Q: What does r²SCAN give for Sc3CoGa3Sn2 [P-62m]?
A: The real part of the relative permittivity at 633 nm is 12 and the imaginary relative permittivity (2nk) at 633 nm is 22.

Task: estimate the r2SCAN+rVV10 result for C9H9BN6O3 [P63/m].
Answer: mean Bader charge on carbon atoms 0.80 e, mean Bader charge on hydrogen atoms 0.30 e, mean Bader charge on boron atoms 2.41 e, mean Bader charge on oxygen atoms -1.47 e and mean Bader charge on nitrogen atoms -1.32 e

Q: What does r²SCAN give for ZrCu2 [Cmcm]?
A: The average QTAIM atomic volume of Zr is 14.7 Å^3 and the average QTAIM atomic volume of Cu is 15.4 Å^3.

Task: estimate the r²SCAN result for ScVO2(SeO3)2 [P2_1/c].
Answer: average QTAIM atomic volume of Sc 8.6 Å^3, average QTAIM atomic volume of V 6.6 Å^3, average QTAIM atomic volume of Se 15.8 Å^3 and average QTAIM atomic volume of O 14.5 Å^3

Task: estimate the r²SCAN result for LiRuPdSi [F-43m].
Answer: Im ε_inter at ħω = 3 eV 10 and Im ε_inter at ħω = 5 eV 7.6

Task: estimate the r2SCAN+rVV10 result for PtRhTe3 [R-3m].
Answer: Im ε_inter at ħω = 0.5 eV 66, Im ε_inter at ħω = 0.75 eV 38, Im ε_inter at ħω = 1 eV 22, Im ε_inter at ħω = 1.25 eV 19, Im ε_inter at ħω = 1.5 eV 20 and Im ε_inter at ħω = 2 eV 19

Task: estimate the r²SCAN result for KInMo2O8 [Pnma].
Answer: V/N 16 Å^3/atom
In experiments on it, the volume is 15.81 Å³/atom (diffraction).

Task: estimate the HSE06 result for LaY7O12 [C2/c].
Answer: theoretical bandgap 5.6 eV

Q: What does r²SCAN give for EuNi2Si2N [I4/mmm]?
A: The Eu 5d partial density of states at the Fermi level per eV per Eu atom is 0.29, the Eu 4f partial density of states at the Fermi level per eV per Eu atom is 0.45, the Ni 3d partial density of states at the Fermi level per eV per Ni atom is 0.38, the Si 3p partial density of states at the Fermi level per eV per Si atom is 0.22 and the N 2p partial density of states at the Fermi level per eV per N atom is 0.087.

Q: What does r²SCAN give for Sr2HfSnO6 [Fm-3m]?
A: The O 2p PDOS per atom integrated over occupied states is 5.1 and the centroid of the occupied O 2p PDOS (E_VBM = 0) is -1.90 eV.

Q: What does r²SCAN give for Zr3Ta4 [I4/mmm] (remark: metallic, and in good metals electrons carry most of the heat)?
A: The Pugh's ratio B/G is 2.55, the P-wave velocity VP is 4.13 km/s, the vt is 2.09 km/s, the Debye-averaged speed of sound is 2.35 km/s, the ΘD is 257 K and the minimum phonon thermal conductivity is 0.62 W/m-K.

Task: estimate the r²SCAN result for YMgPd [P-62m].
Answer: optical reflectivity R at 450 nm 45 %, optical reflectivity R at 550 nm 62 %, optical reflectivity R at 633 nm 62 % and optical reflectivity R at 650 nm 63 %